DFT results

Crystal	Symmetry	Case	expt.	Functional	Remark	Result
Hf2TiMoSi2	No. 11	-	-	PET-MAD-S 1.6 (machine-learned potential)	-	volume 17 Å³ per atom
MgZn4Te5	I-4m2	Al substituting for Zn (site 1 of 2), 1 in 12	-	DFT (LDA)	doubtful: it includes the strain energy of another functional's geometry	substitution energy 1.0 eV
CsKO8BrCl	No. 160	-	-	DFT-PBEsol	-	shear modulus (Hill average) 5.49 GPa; Young's modulus (Hill average) 14.65 GPa; highest zone-centre vibration of the computed cell 1070 cm⁻¹; energy of mixing from CsKO8Cl2 and CsKO8Br2 in the R-3m structure 1.138 meV/atom; Poisson's ratio (Hill average) 0.334; longitudinal speed of sound in a polycrystal 2.616 km/s
(110)-oriented ScTe surface	No. 129	8.4 Å film	-	hybrid DFT (HSE06)	-	density of states within about 0.2 eV of the Fermi level 0.283 states/eV per atom
SrMg9Y2	No. 12	calcium atom occupying a magnesium lattice site (site 2 of 3), 1 in 27	-	MACE-MPA-0 (machine-learned potential)	-	substitution energy 0.4 eV
GaAl2Te3	No. 12	isolated sheet, 1 layer	-	HISS	-	computed band gap 2.6 eV
Mg4Pt2GaSi	No. 187	-	-	hybrid DFT (HSE06)	-	computed band gap 0.0 eV
L12 VCo3	-	iron atom occupying a vanadium lattice site, 1 in 8	-	DFT (r2SCAN)	doubtful: the cells may be in different spin or electronic states, so their differences needn't come from the stated change	substitution energy -1.1 eV
NiAgIn4	P4/mmm	-	-	DFT (LDA)	-	density of states within about 0.4 eV of the Fermi level 0.417 states/eV per atom
HfTaNb2Ni4Si8	I4mm	-	-	hybrid DFT (HSE06)	-	magnetic moment 0.2 μB per atom
C14 Be2W	-	neutral hydrogen in an interstitial position, 36-atom cell	-	hybrid DFT (HSE06)	-	density of states within about 0.4 eV of the Fermi level 0.148 states/eV per atom
La4IrPdTe2	No. 10	neutral palladium-on-tellurium antisite defect (site 2 of 2), 32-atom cell	-	DFT (r2SCAN)	-	density of states within about 0.4 eV of the Fermi level 0.609 states/eV per atom
(100)-oriented Zn5Se2Te3 surface	No. 44	6.3 Å film	-	DFT (r2SCAN)	-	computed smallest direct gap 2.251 eV
SrIrO3	No. 186	-	-	DFT (r2SCAN)	-	volume 14 Å³ per atom
Co2AsO4Cl	P21/m	-	-	PBEsol+DMFT	-	largest lasting moment of a d shell in the paramagnet 2.867 μB; largest instantaneous moment of a d shell 2.892 μB
YTe2	No. 129	neutral nitrogen in an interstitial position, 24-atom cell	-	DFT (r2SCAN)	doubtful	density of states within about 0.4 eV of the Fermi level 0.372 states/eV per atom
AgCu2Al	P4mm	(110) surface, 4.3 Å film	-	DFT (r2SCAN)	-	work function 4.6 eV
TaNb3C2N2	P-6m2	(11-20) surface, 6.0 Å film	-	optB88-vdW	-	work function 4.2 eV
Ba3Cu6SiGe2	No. 12	-	-	r²SCAN+SOC	doubtful: it includes the strain energy of another functional's geometry	formation energy -0.3 eV per atom
Pt12HfIn7	No. 156	far pair	-	hybrid DFT (HSE06)	-	density of states within about 0.4 eV of the Fermi level 0.198 states/eV per atom
LaY5As5P	Cm	-	-	BEEF-vdW	doubtful: it includes the strain energy of another functional's geometry	formation energy -1.5 eV per atom
YCd2BiO6	No. 146	titanium atom occupying a bismuth lattice site, 1 in 4	-	hybrid DFT (HSE06)	doubtful: the run may have ended in a false, metastable or unconverged electronic or spin state	computed widest gap near the Fermi level 2.032 eV; computed gap between filled and empty levels 0.000 eV
Fe3PtB4	No. 44	-	-	PET-OMat-S (machine-learned potential)	-	volume 9 Å³ per atom
CuAu-type NbIr	-	-	a = 2.848, c = 3.863 Å (diffraction)	DFT (r2SCAN)	-	lattice constant a 2.861 Å; lattice constant c 3.869 Å